Simulation summary

formula & space group & system & functional & remark & result & experiment \\
\hline
SrCaPd2Zn & Imm2 & - & LDA & - & mean density of states in a window of roughly ±0.2 eV centred on EF 0.417 states/eV per atom & - \\
Rb2Cu2TeSe & Amm2 & - & MACE-MPA-0 (machine-learned potential) & - & bulk modulus B0 14 GPa & - \\
ordered SnSe0.5S1.5 & R-3m & -2.4% equibiaxial strain in (0001) & r²SCAN & - & calculated Eg (direct) 1.136 eV & - \\
Sr2AgAuCo2Si4 & C222 & - & HSEsol & - & net magnetization 0.39 μB per atom & - \\
molybdic anhydride-II & - & - & HSE & - & calculated Eg (direct) 4.239 eV & MoO3 (orthorhombic alpha-MoO3, Pnma): smallest direct gap 3.2 eV (nanostructure, diffuse reflectance spectroscopy) \\
AgCuGa & P-6m2 & - & HSE & without LO-TO splitting & maximum zone-center phonon frequency (no LO-TO splitting) 198 cm^-1 & - \\
ordered Sn0.25Si0.75 & Cmcm & -1% equibiaxial strain in (001) & PET-OMAD-S (machine-learned potential) & - & E(ε) − E(0) 1.879 meV per atom; half-trace of the in-plane stress tensor (compression negative) -1.315 GPa & - \\
HfTiSn & I4mm & - & OFR2 & - & E_f -0.32 eV per atom & - \\